{"formula": "titanium aluminium carbide 312", "sg": "#194", "xc": "r2SCAN, harmonic", "remark": "the same as without the splitting, since it is a metal in r²SCAN", "highest zone-center phonon frequency with LO-TO splitting [cm-1]": 672}
{"formula": "distorted-rutile niobium(IV) oxide", "sg": "#88", "xc": "r2SCANh", "remark": "of the electrons alone, at long wavelengths", "index of refraction": 2.73, "optical anisotropy Δn": 0.186}
{"formula": "Co2MnSn", "sg": "#225", "lab value": "ordered moment = 0.75 μB (L2_1, for Co), ordered moment = 3.6 μB (L2_1, for Mn)", "xc": "DFT (PBEsol)", "spin contribution to the Co magnetic moment [μ_B]": 1.00, "spin contribution to the Mn magnetic moment [μ_B]": 3.07}
{"formula": "gold monoselenide", "sg": "#12", "lab value": "a = 8.355, b = 3.663, c = 6.262 Å (X-ray diffraction, on the paper's own axes)", "xc": "LAK", "lattice constant a [Å]": 9.054, "length of lattice vector b [Å]": 3.748, "lattice parameter c [Å]": 6.610, "unit cell parameter beta [deg]": 102.88}
{"formula": "Ba3Tb2P4S16", "sg": "#60", "case": "at the r²SCAN equilibrium geometry", "xc": "G₀W₀@r2SCAN", "remark": "4f levels left out", "calculated minimum direct band gap [eV]": 4.13}
{"formula": "Pr2Te4O11", "sg": "#15", "xc": "HSE06+D3", "formation energy from the elements [eV/atom]": -1.87}
{"formula": "α-germanium(II) telluride", "lab value": "GeTe (Fm-3m): volume = 26.81 Å³/atom (diffraction)", "xc": "r2SCAN+rVV10, at 300 K with vibrations", "average volume per atom [Å³/atom]": 27.5}
{"formula": "BiSbTeSe2", "sg": "#160", "lab value": "a = 4.16, c = 29.41 Å (powder XRD of crushed crystals)", "xc": "r2SCANh", "lattice constant a [Å]": 4.183, "lattice parameter c [Å]": 30.588}